PBE+D3 run on rutile MgF2 [P42/mnm, No. 136], under biaxial strain of -1.6% in the (001) plane finished: one-third of the trace of the high-frequency dielectric tensor = 2.012; vs experiment: unstrained MgF2 (rutile, P42/mnm): electronic permittivity 1.91
DFT (PBEsol) run on LuKS2 [R-3m, No. 166] finished: hole conductivity effective mass (directional harmonic mean) = 0.473 m_0
DFT (PBE) run on Pb2MnCa [I-4m2, No. 119], under biaxial strain of -1% in the (001) plane finished: a-axis lattice constant = 4.507 Å, unit cell dimension c = 21.14 Å, crystal density = 7.880 g cm⁻³, average distance from each atom to its closest neighbor = 3.032 Å, distance from lead to the closest atom in its first coordination shell = 2.826 Å, distance from lead to the furthest atom in its first coordination sphere = 3.574 Å
LAK run on IrPt3Si4 [Pm] finished: electronic DOS in a window of about ±0.2 eV centered on the Fermi energy = 0.204 states/eV per atom
PET-OMat-S (machine-learned potential) run on TaLi3O4 [Pmn21, No. 31] finished: volume = 11.6 Å^3/atom; vs experiment: TaLi3O4 (C2/c): volume 9.43 Å³/atom (293 K, diffraction)
DFT (r2SCAN) run on BiSbSTe2 [R3m, No. 160] (remark: doubtful: it includes the strain energy of another functional's geometry) finished: enthalpy of formation = -0.24 eV atom⁻¹
DFT (PBE) run on AlGaInSb3 [P3m1, No. 156] finished: a-axis lattice constant = 4.503 Å, unit cell dimension c = 11.02 Å, crystal density = 4.952 g cm⁻³, average distance from each atom to its closest neighbor = 2.720 Å, distance from aluminum to the closest atom in its first coordination shell = 2.701 Å, distance from aluminum to the furthest atom in its first coordination sphere = 2.734 Å
PBE+U run on PdGd2BaO5 [P4/mbm, No. 127] finished: calculated Eg sampled on the k-grid (possibly larger than the full-zone gap, set to 0 when less than 0.1 eV) = 2.07 eV
DFT (r2SCAN) run on kesterite SnZnCu2S4 finished: enthalpy of formation = -0.58 eV atom⁻¹; vs experiment: formation enthalpy -467.6 kJ/mol
DFT (PBE) run on NiCoFe2B4 [Pm, No. 6], under biaxial strain of -1% in the (100) plane finished: electronic DOS in a window of about ±0.2 eV centered on the Fermi energy = 0.439 states/eV per atom, spin polarization P close to the Fermi level = -55.32 %, maximum site-projected spin moment = 0.862 μB
DFT (r2SCAN) run on CoPdCu [P3m1] finished: electronic DOS in a window of about ±0.2 eV centered on the Fermi energy = 0.787 states/eV per atom, Fermi velocity averaged over the Fermi surface = 3.769 10⁵ m/s, spin polarization P close to the Fermi level = -59.10 %, maximum site-projected spin moment = 2.101 μB
LAK run on TaGe [F-43m, No. 216] finished: volume = 25.8 Å^3/atom
GLLB-SC run on Zn2SO [Cm, No. 8], sheared by +4.5% between the [001] and [100] axes finished: me* = 0.21 m_0
DFT (PBEsol) run on Fe6CoPt [P4/mmm], +1.6% biaxial strain in the (100) plane, other dimensions held finished: electronic DOS in a window of about ±0.2 eV centered on the Fermi energy = 0.630 states/eV per atom, spin polarization P close to the Fermi level = -43.52 %, maximum site-projected spin moment = 2.732 μB, strain energy = 8.794 meV/atom, average in-plane stress (σxx + σyy)/2 (tensile > 0) = 7.440 GPa
MACE-MPA-0 (machine-learned potential) run on cristobalite-type GeO2 [P41212, No. 92], under biaxial strain of +1.6% in the (110) plane finished: volume = 16.5 Å^3/atom; vs experiment: unstrained GeO2 (P42/mnm): volume 9.23 Å³/atom (diffraction)
PBE+U run on GaNiCuF6 [P321, No. 150] finished: enthalpy of formation = -2.29 eV atom⁻¹
PET-MAD-S 1.6 (machine-learned potential) run on wurtzite GaSb, sheared by +3.38% between the [1-100] and [11-20] axes finished: softest optical mode frequency at q = 0 (negative if unstable) = 49.79 1/cm
PBE+D3(BJ) run on Sr2BrI3 [P3m1, No. 156] finished: hole conductivity effective mass (directional harmonic mean) = 0.762 m_0, shear modulus (VRH average) = 6.21 GPa, VRH Young's modulus = 16.07 GPa, elastic stiffness constant C11 = 25.25 GPa, elastic stiffness constant C12 = 9.76 GPa
DFT (r2SCAN) run on Os2CsO6 [Fd-3m, No. 227], at a pressure of 12 GPa finished: electronic DOS in a window of about ±0.4 eV centered on the Fermi energy = 0.534 states/eV per atom
DFT (PBEsol) run on ZrAl [P4/mmm] finished: Debye temperature derived from elastic moduli = 415.5 K
DFT (PBEsol) run on TiLi4S4 [I-42m, No. 121] finished: volume = 20.2 Å^3/atom
optB88-vdW run on Ta2W3Re [Cmm2] finished: enthalpy of formation = -0.05 eV atom⁻¹
DFT (PBE) run on CoNiSi2 [Pmc21], -2.4% biaxial strain in the (001) plane finished: electronic DOS in a window of about ±0.2 eV centered on the Fermi energy = 0.362 states/eV per atom
DFT (PBEsol) run on Sb2POI [P4/nmm, No. 129] finished: crystal density = 5.429 g cm⁻³, average distance from each atom to its closest neighbor = 2.581 Å, a-axis lattice constant = 3.897 Å, unit cell dimension c = 16.81 Å, mean bond length between the I site and its 9 nearest neighbours = 3.474 Å